cesium hexabromoplatinate(IV), slab model of the (110) surface, ≈8 Å thick, Br → F substitution at the outermost Br sites
functional: r2SCAN+rVV10
theoretical band gap: 1.94 eV

CsGaSe$_3$(010) (space group P2$_1$/c), 6.4 Å thick film
functional: PBE0@PBE
theoretical band gap: 3.77 eV
experiment: CsGaSe3 (P21/c): optical gap = 2.17 eV (at an unstated temperature, by diffuse reflectance, on a powder)

ordered In$_{0.6}$Al$_{0.4}$As (space group Imm2)
functional: r2SCAN0
theoretical band gap: 1.80 eV

diaspore (HAlO2) (space group Pnma), (010) surface, 7.1 Å film
functional: PBE0@PBE
theoretical band gap: 6.44 eV

MgSnSSe (space group R3m)
functional: DFT-LDA
theoretical band gap: 0.28 eV

GeSSe (space group P3m1), nanosheet, N = 2 layers
functional: HSE06 hybrid DFT
theoretical band gap: 0.62 eV

AuCuSb$_2$, slab model of the (10$\bar{1}$0) surface, ≈11 Å thick, Sb → Pb substitution at the outermost Sb sites
functional: PBE+D3
theoretical band gap: 0.00 eV

cadmium dichloride (space group R$\bar{3}$m), nanosheet, N = 4 layers
functional: LDA (VWN)
theoretical band gap: 3.28 eV
experiment: bulk CdCl2 (R-3m): band gap = 6.4 eV (single crystal, near-normal-incidence reflectance)

diamond (carbon)
functional: GW (G₀W₀@PBE)
theoretical band gap: 5.47 eV
experiment: band gap = 5.33 eV (diamond, indirect)

4H-carborundum(10$\bar{1}$0), 5.3 Å film with H-terminated surfaces
functional: GLLB-SC
theoretical band gap: 5.01 eV
experiment: bulk SiC (4H, P63mc): band gap = 3.26 eV (300 K)

CsKBr2, (11-20) film, about 7 Å thick
functional: PBE0@PBE
theoretical band gap: 5.70 eV

beta-zirconium chloronitride, nanosheet, number of layers: 1
functional: vdW-DF-C09
theoretical band gap: 1.83 eV
experiment: bulk ZrNCl (R-3m): band gap = 2.5 eV

Pb3GeI8, sheet
functional: DFT (PBEsol)
theoretical band gap: 2.24 eV

InLu$_2$Pd$_2$, slab model of the (100) surface, thickness ≈ 8 Å, indices referred to the ordered cell
functional: r2SCAN meta-GGA
theoretical band gap: 0.00 eV

hafnium germanate(100) (space group Cmmm), 13.2 Å thick film
functional: HSE06@PBE
theoretical band gap: 2.70 eV

K2AgAs (space group Cmcm)
functional: HSE06 hybrid DFT
theoretical band gap: 1.68 eV